When Ru2SbS3 [#12] is calculated with r2SCAN+rVV10, the volume is 17.1 Å^3/atom. We ran hybrid DFT (HSE06) on manganese trifluoride [#15] and found that its volume is 13.6 Å^3/atom. As measured, MnF3 (C2/c) has a volume of 12.55 Å³/atom (diffraction).